Computed values

## PtCoNi2Ge2Si2 (Pm), -0.5% biaxial strain in the (010) plane
PBEsol results
largest Ni–ligand distance in the first coordination shell: 2.806 angstrom
out-of-plane strain normal to (010): 0.740 %

## tetragonal NaTaSO₂ (P4/mmm)
LDA results
average electron effective mass: 0.26 mₑ

## cubic calcium ruthenium trioxide (Pm-3m)
r²SCAN results
near-Fermi-level density of states (DOS, window half-width ≈ 0.2 eV): 0.983 states/eV per atom
maximum local spin moment: 0.001 μB

## AgLiZnS2 (I-4m2)
HSE06@PBE results
calculated direct gap Eg,dir: 1.889 eV

## monoclinic Bi₄S₃Te₃ (Cm)
PBE+D3(BJ) results
hole effective mass (harmonic mean over directions): 0.308 mₑ

## orthorhombic Co₂NiAl (Pmmm)
PBEsol results
remark: doubtful
b lattice parameter: 3.354 angstrom

## InGaS₂, atomically thin sheet, with the lattice vectors of InGaSe₂
HSEsol results
remark: doubtful
CBM depth below vacuum: 4.68 eV

## TiWRuPt (P4mm)
r²SCAN results
near-Fermi-level density of states (DOS, window half-width ≈ 0.2 eV): 0.731 states/eV per atom
average electron speed at the Fermi level: 3.594 10⁵ m/s

## CuAu-ordered GaAlN₂, -3% [001] uniaxial strain
GW (G0W0 from PBE) results
calculated direct gap Eg,dir: 4.181 eV

## orthorhombic La₂Co₃ (Cmce)
r2SCAN+rVV10 results
near-Fermi-level density of states (DOS, window half-width ≈ 0.2 eV): 0.880 states/eV per atom
degree of spin polarisation around EF: -27.97 %
maximum local spin moment: 1.261 μB
observed: ordered moment 0.35 μB (powder, for Co, neutron diffraction)

## bcc elemental rubidium
r²SCAN results
C44: 1.77 GPa
Hill-averaged Poisson ratio: 0.332
observed: C44 1.7 GPa (bcc, 298 K), Poisson's ratio 0.3 (bcc, 298 K)

## tetragonal Sc₂YN₃ (I4/mmm), (001) biaxial strain, ε∥ = +1.6%, ε⊥ = 0
LDA results
near-Fermi-level density of states (DOS, window half-width ≈ 0.2 eV): 0.024 states/eV per atom

## tetragonal PbTiO3 (P4mm)
PBE results
calculated direct gap Eg,dir: 2.268 eV

## tetragonal Ce₃HfO₈ (P4/mmm)
SevenNet-l3i5 (machine-learned potential) results
atomic volume: 12.9 Å³ per atom

## tetragonal AuMnF₄ (I4/mcm)
PBE+U results
formation energy from the elements: -2.01 eV/atom

## PbCdSe2 (R-3m)
PBE results
incompressibility: 53 GPa

## Al4Te2SeS (Pm)
PBE results
density: 3.371 g/cm³
mean distance to the closest neighbouring atom: 2.502 angstrom
unit-cell edge length a: 6.155 angstrom
b lattice parameter: 3.978 angstrom
unit-cell parameter c: 9.540 angstrom
β (conventional cell): 90.90 °

## TaNb3N4 (R-3m)
r²SCAN results
unit-cell edge length a: 3.121 angstrom
unit-cell parameter c: 30.48 angstrom
density: 9.990 g/cm³
mean distance to the closest neighbouring atom: 2.193 angstrom

## monoclinic AgAlSSe (Cc), +1.5% biaxial strain parallel to (010)
PBEsol+D3(BJ) results
average electron effective mass: 0.17 mₑ

## monoclinic CdZnAl₄O₈ (Cm), +2.25% shear, axes [010] and [100]
PBEsol results
mean distance to the closest neighbouring atom: 1.912 angstrom
minimum first-shell coordination distance d_min of Zn: 1.945 angstrom
largest Zn–ligand distance in the first coordination shell: 1.993 angstrom

## B1 sodium bromide, +1% [001] uniaxial strain
SevenNet-0 (machine-learned potential) results
strain energy per atom: 0.257 meV/atom
σ_uniaxial (tensile > 0): 0.295 GPa

## tetragonal PdCu₂AuSn₂ (I4mm)
PBEsol results
ρ × λ parallel to the c axis: 18.74 10⁻¹⁶ Ω m²

## hexagonal Cu₃V₂Sb₄ (P6₃/mmc), -2.25% [1-100] uniaxial strain
PBEsol results
near-Fermi-level density of states (DOS, window half-width ≈ 0.4 eV): 0.452 states/eV per atom
strain energy per atom: 5.080 meV/atom
σ_uniaxial (tensile > 0): -3.933 GPa

## Ta3CN2 (C2/m), -0.5% uniaxial strain along [100]
r²SCAN results
near-Fermi-level density of states (DOS, window half-width ≈ 0.4 eV): 0.341 states/eV per atom
strain energy per atom: 0.420 meV/atom
σ_uniaxial (tensile > 0): -2.018 GPa

## Mg2Zn3O5 (Imm2), -1% uniaxial strain along [100]
PBEsol results
average electron effective mass: 0.24 mₑ

## trigonal CoPtNi (P3m1)
SevenNet-0 (machine-learned potential) results
lowest zone-centre optic mode frequency (negative when imaginary): 84.01 1/cm

## alpha-AgF2 (Pbca), -3% uniaxial strain along [100], other dimensions held
rVV10 results
near-Fermi-level density of states (DOS, window half-width ≈ 0.4 eV): 0.574 states/eV per atom

## cristobalite-like germanium(IV) selenide (I-42d), -2.4% [100] uniaxial strain
LDA results
average electron effective mass: 0.50 mₑ

## HfZrO4 (Pmmn), +0.5% uniaxial strain along [100]
PET-OMat-S+D3(BJ) (machine-learned potential) results
strain energy per atom: 0.226 meV/atom
σ_uniaxial (tensile > 0): 1.245 GPa

## tetragonal TiWRu₂ (P4/mmm), -1.5% biaxial strain parallel to (001)
PET-OMAD-S (machine-learned potential) results
atomic volume: 14.1 Å³ per atom

## orthorhombic K₂AgVSe₄ (Fddd), -2% biaxial strain parallel to (001)
PBEsol results
strain energy per atom: 4.021 meV/atom
mean in-plane stress σ∥ (positive = tensile): -1.170 GPa

## tetragonal Sn₂TeS (P4/mmm)
rev-vdW-DF2 results
C44: 15.11 GPa
Hill-averaged Poisson ratio: 0.246
polycrystalline longitudinal sound velocity: 3.805 km/s
transverse sound velocity vt of the polycrystalline aggregate: 2.209 km/s
Debye temperature ΘD from the average sound velocity: 234.8 K